1. rutile GeO2 in P42/mnm, no. 136, external pressure of 10 GPa: DFT (PBE) calculated bandgap 1.73 eV; vs lab value: GeO2 (rutile, P42/mnm) at ambient pressure: band gap = 4.6 eV
2. monoclinic LaYTa2O8 in C2, no. 5, ε_biax = +1.5% in the (001) plane: PBE0@PBE calculated bandgap 6.77 eV
3. tetragonal RuO2 in P42/mnm, no. 136, +1% axial strain in the [001] direction: optB88-vdW calculated bandgap 0.00 eV; vs lab value: unstrained RuO2 (P42/mnm): band gap = 0 eV (a metal, no gap)
4. pyrite-type RuS2 in Pa-3, no. 205, external pressure of 9 GPa: GW (G0W0@PBEsol) calculated bandgap 0.70 eV; vs lab value: RuS2 (Pa-3) at ambient pressure: band gap = 1.38 eV
5. tetragonal Ba2ScNbO6 in P4/mmm, no. 123: DFT (PBE) calculated bandgap 0.61 eV
6. cubic K3TeF in Pm-3m, no. 221, ε_biax = +2.4% in the (001) plane: DFT (PBEsol) calculated bandgap 2.21 eV
7. GeBiSbSe4, nanosheet: GLLB-SC calculated bandgap 0.41 eV
8. BaPbZr2O6 in Pmm2: DFT (PBEsol) calculated bandgap 3.36 eV
9. tetragonal ZrAl in P4/mmm, no. 123, +1.6% axial strain in the [001] direction: DFT (PBEsol) calculated bandgap 0.00 eV; vs lab value: unstrained ZrAl (Cmcm): band gap = 0 eV (metallic, no gap)
10. trigonal Ba3ZrHf2O9 in P-3m1, no. 164: DFT (PBEsol) calculated bandgap 3.29 eV
11. C in Fd-3m: HSE03 calculated bandgap 5.04 eV; vs lab value: band gap = 5.5 eV (diamond)
12. tetragonal ordered Sn0.5Si0.5O2 in I41/a, no. 88: GW (G0W0@PBE) calculated bandgap 3.75 eV
13. trigonal Ga2AlAs3 in P3m1, no. 156, ε_biax = +3% in the (0001) plane: GW (G0W0@PBE) calculated bandgap 0.70 eV
14. SnPtS2Se2, nanosheet, in-plane uniaxial ε = +0.5%, ⊥ shortest lattice translation: DFT (PBEsol) calculated bandgap 0.84 eV
15. trigonal ordered W0.25Mo0.75Se0.25Te1.75 in P3m1, no. 156, ε_biax = -0.75% in the (0001) plane: rVV10 calculated bandgap 0.51 eV
16. rhombohedral Ti5CN4 in R-3m, no. 166: DFT (PBE) calculated bandgap 0.00 eV
17. orthorhombic Ta2O5 in Cmmm, no. 65: GW (G0W0@PBE) calculated bandgap 3.35 eV; vs lab value: Ta2O5 (phase not stated): band gap = 3.9 eV
18. orthorhombic AlNbO4 in Cmmm, no. 65, +3% uniaxial deformation along [001], cell otherwise fixed: HSE06@PBE calculated bandgap 3.59 eV
19. 4H-SiC, ε_biax = -1% in the (0001) plane: HSE06@PBE calculated bandgap 3.12 eV; vs lab value: unstrained SiC (4H, P63mc): band gap = 3.26 eV (below 5 K)
20. wurtzite CdS, external pressure of 3 GPa: HSE06@PBE calculated bandgap 2.13 eV; vs lab value: CdS (P63mc) at ambient pressure: band gap = 2.4 eV (295 K)
21. monoclinic Ni2PI in Cm, no. 8, +3.6% (001) biaxial strain, out-of-plane dimension fixed: PBE+SOC calculated bandgap 0.00 eV
22. monoclinic ordered Sc0.25In0.25Al0.5N in P2/m, no. 10: DFT (PBEsol) calculated bandgap 1.81 eV
23. orthorhombic ordered WS0.5Se1.5 in Pmn21, no. 31, under +3.6% shear between [100] and [010]: r2SCAN+D3(BJ) calculated bandgap 1.09 eV
24. MgO in Fm-3m, at 3 GPa: GW (G0W0@PBE) calculated bandgap 7.55 eV; vs lab value: MgO (Fm-3m) at ambient pressure: band gap = 7.7 eV (approximate)